Calculated properties

[HSEsol] rock-salt InAs in Fm-3m: calculated band gap = 0.00 eV [experimental value: InAs (sphalerite, F-43m): band gap 0.36 eV (at Γ)]
[LDA] CdHg3S3Te in R3m: calculated band gap = 0.00 eV
[PBEsol] GaGeP in P3m1: calculated band gap = 0.69 eV
[HSE06] C₆Ta₃Ti₂W in P3̄m1, ε_[112̄0] = -1%, uniaxial: calculated band gap = 0.00 eV
[PBEsol] ZrIr2Au in P4/mmm, +2% uniaxial strain along [001], other dimensions held: calculated band gap = 0.00 eV
[HSE06] CoCu3 in Pm-3m, spins tetrahedral: calculated band gap = 0.00 eV
[PBEsol] Hf₁₂STe₃ in P1, +2.4% (001) biaxial strain: calculated band gap = 0.00 eV
[DD-r2SCANH] LaYO3 in R-3, at 9 GPa: calculated band gap = 6.36 eV
[PBEsol] NaFeH3 in P63/mmc, spins parallel: calculated band gap = 0.00 eV
[HISS] CTe₂ in Cmce, at a pressure of 3 GPa: calculated band gap = 0.00 eV
[HSE06] Ag₂Ba₂O₂Se in Immm: calculated band gap = 1.08 eV
[HISS] C₄H₅BrClN₃ in P1̄, at a pressure of 1 GPa: calculated band gap = 3.71 eV
[MS0] B2 InTe: calculated band gap = 0.00 eV [experimental value: InTe (I4/mcm): band gap 0.22 eV (polycrystal, optical absorption)]
[r2SCAN+D3(BJ)-ATM] C₅H₄N₂O₂ in P2₁/m, at a pressure of 2 GPa: calculated band gap = 3.02 eV
[HSE06] In₂Li₂P₂Sr in R3̄m: calculated band gap = 0.00 eV
[r2SCAN+D4] GaIn₂P₃ in Immm: calculated band gap = 0.00 eV